crystal & space group & system & theory & remark & result & measured \\
\hline
YRbSe₂ & R3m, rhombohedral & - & WC & doubtful: it includes the strain energy of another functional's geometry & formation energy -1.75 eV per atom & - \\
dizirconium carbide & P3̄1m, trigonal & - & DFT-PBEsol & - & lowest optical phonon at the zone centre (negative if imaginary) 73.05 cm⁻¹ & - \\
AlPtCu4 & F-43m & on the lattice of MgPtCu4 & DFT-r2SCAN & - & mean distance to the nearest neighbour 2.540 Å; mean distance from the Al site to its 16 nearest neighbours 2.848 Å & - \\
ordered AlAs₀.₄Sb₀.₆ & R3̄m, rhombohedral & -2% biaxial strain parallel to (112̄0) & PET-OMAD-S (machine-learned potential) & - & energy relative to the unstrained cell 6.324 meV/atom; mean in-plane stress, positive in tension -2.464 GPa & - \\
Ta5Zr & Cmmm & - & DFT-r2SCAN & without LO-TO splitting & highest zone-center phonon 178 cm⁻¹ & - \\
ScZr₅C₃ & Cm, monoclinic & - & DFT-PBEsol & - & volume 16.8 Å³ per atom & - \\
Cd₇S₅Se₂ & R3m, rhombohedral & - & DFT-r2SCAN & - & calculated band gap 1.08 eV & - \\
MnCd₂S₃ & P6₃mc, hexagonal & in the unit cell of Cd₂ZnS₃ & DFT-r2SCAN & - & magnetic moment 0.83 μB per atom & - \\
BaMgAuAg & R3m & - & LAK & - & volume 29.3 Å³ per atom & - \\
GaAlNP & P1, triclinic & - & PET-MAD-S 1.6+D3(BJ) (machine-learned potential) & - & formation energy -0.60 eV per atom & - \\
ordered InP₀.₂₅As₀.₂₅Sb₀.₅ & R3m, rhombohedral & - & DFT-PBEsol & - & volume 30.6 Å³ per atom & - \\
Cu₄Si & I4̄2m, tetragonal & - & DFT-HSE06 & - & lowest optical phonon at the zone centre (negative if imaginary) 58.75 cm⁻¹ & - \\
AlB2N2P & I-4m2 & - & TASK & - & calculated smallest direct gap 1.827 eV & - \\
La₂AsTe & P4/mmm, tetragonal & - & DFT-PBEsol & - & elastic constant C13 15.43 GPa; elastic constant C33 172.8 GPa; elastic constant C44 19.86 GPa; Poisson's ratio (Hill average) 0.275; longitudinal speed of sound in a polycrystal 4.207 km/s; transverse speed of sound in a polycrystal 2.343 km/s & - \\
AlCdSiN₃ & P2₁, monoclinic & -1.5% biaxial strain parallel to (100) & DFT-PBEsol & - & volume 11.1 Å³ per atom & - \\
Al₃Au₄ & I4/mmm, tetragonal & sheared by +3.6% between the [110] and [001] axes & DFT-r2SCAN & without LO-TO splitting & highest zone-center phonon 349 cm⁻¹ & - \\
K2Na2TiTe4 & C222 & +2% biaxial strain in the (100) plane, other dimensions held & DFT-HSE06 & - & calculated band gap 2.28 eV & - \\
carbon tet & I4̄2m, tetragonal & - & vdW-DF-cx & - & lowest optical phonon at the zone centre (negative if imaginary) 45.27 cm⁻¹ & - \\
AgYS₂ & C2, monoclinic & - & DFT-HSE06 & - & calculated band gap 2.24 eV & - \\
ordered Sr₀.₅Ca₀.₅F₂ & I4₁/amd, tetragonal & - & DFT-PBEsol & - & density 3.868 g/cm³; mean distance to the nearest neighbour 2.393 Å; lattice constant a 5.602 Å; lattice constant c 11.15 Å; mean distance from the Ca site to its 4 nearest neighbours 2.379 Å & - \\
V2Pd & P4/nmm & at 6 GPa & DFT-HSE06 & - & calculated band gap 0.00 eV & - \\
NiV & Pm3̄m, cubic & - & MS-B86bl & doubtful & volume 12.4 Å³ per atom & - \\
CuNi₄Sc & F4̄3m, cubic & - & MACE-MPA-0 (machine-learned potential) & without LO-TO splitting & highest zone-center phonon 339 cm⁻¹ & - \\
AlSc₂YN₄ & R3̄m, rhombohedral & -1.6% biaxial strain parallel to (101̄0) & DFT-PBEsol & - & lowest optical phonon at the zone centre (negative if imaginary) 142.8 cm⁻¹ & - \\
SnK₂H₆ & Fm3̄m, cubic & - & DFT-HSE06 & without LO-TO splitting & highest zone-center phonon 1604 cm⁻¹ & - \\
Cd4Zn2SeS3Te2 & C2 & -3% biaxial strain in the (001) plane & DFT-HSE06 & - & longest distance from Se to its first shell of neighbours 2.635 Å; strain normal to the (001) plane 3.710 % & - \\
2H-BaNiO3 & P63/mmc & - & SevenNet-0 (machine-learned potential) & - & volume 13.6 Å³ per atom & volume 13.20 Å³/atom (diffraction) \\
La₂MgO₄ & Imma, orthorhombic & in the unit cell of MgY₂O₄ & DFT-HSE06 & - & calculated smallest direct gap 3.684 eV & - \\
Al₂CuAgSe₄ & I4̄2m, tetragonal & - & DFT-r2SCAN & - & bulk modulus 67 GPa & - \\
paramontroseite vanadium(IV) oxide & - & sheared by +1.8% between the [001] and [100] axes & DFT-PBEsol & - & density of states within about 0.4 eV of the Fermi level 0.512 states/eV per atom; spin polarisation near the Fermi level 85.83 %; largest spin moment on one atom 0.840 μB; energy relative to the unstrained cell 0.518 meV/atom; shear stress 0.885 GPa & - \\
CoNb₃ & Pm3̄n, cubic & - & PBEsol+DMFT & - & calculated band gap 0.00 eV & - \\
RuNb₃CN₂ & Imm2, orthorhombic & - & DFT-PBEsol & - & lowest optical phonon at the zone centre (negative if imaginary) 44.07 cm⁻¹ & - \\